DFT results

LDA run on LaYO3 (010) [P21/m, #11], 5.7 Å slab finished: ionization potential = 4.16 eV
PET-OMAD-S (machine-learned potential) run on HgLi3 [Fm-3m, #225] finished: average volume per atom = 16.8 A^3/atom [experiment: volume = 17.65 Å³/atom (diffraction)]
r2SCAN run on diamond-cubic Ge [Fd-3m, #227] finished: calculated largest gap near EF = 0.360 eV, calculated highest occupied to lowest unoccupied eigenvalue gap = 0.360 eV
WC run on W2MoSi6 (001) [C222, #21], 19.8 Å slab (remark: doubtful: it includes the strain energy of another functional's geometry) finished: surface energy σ = 2.28 J m-2
PBE run on MnFeNi2 (100) [I-4m2, #119], 5.2 Å slab (remark: not the ground state) finished: work function φ = 4.36 eV
RPBE run on B2 Mo0.5W0.5 finished: average DOS within approximately ±0.4 eV of the Fermi level = 0.523 states/eV per atom
SCAN run on Bi3SbSe3Te3 (010) [Cm, #8], 4.2 Å slab finished: electron affinity = 3.58 eV
revTPSS run on As2Se3, sheet finished: ionization potential = 5.25 eV
PBEsol run on Ta3Ge5Si (001) [C2, #5], 20.3 Å slab finished: work function φ = 4.73 eV
PBEsol run on chalcopyrite CdSnP2 (110), 8.3 Å slab finished: surface energy σ = 0.67 J m-2
LDA run on fluorite-type CoSi2 [Fm-3m], (111) surface, 15.3 Å film finished: work function φ = 5.27 eV [experiment: CoSi2 (Fm-3m): work function = 4.55 eV (polycrystal)]
PBE run on fcc Co (111), 10.0 Å slab finished: work function φ = 3.88 eV [experiment: Co (fcc, Fm-3m): work function = 5 eV]
r2SCAN run on Fe2CoNi [P4/mmm], (110) surface, 8.1 Å film finished: largest atomic spin magnetic moment = 3.115 μB
PBE run on Ge2Si [P3m1, #156], neutral O interstitial defect, in the silicon-rich limit, using a cell of 36 atoms finished: defect formation enthalpy ΔHf = -2.03 eV
r2SCAN+D3(BJ) run on LuOBiS2 [P4/nmm, #129], ultrathin sheet, 1L finished: cleavage energy = 0.59 J m-2
HSE06 run on Ge3SSeTe (11-20) [P3m1, #156], 4.0 Å slab finished: electron affinity = 3.64 eV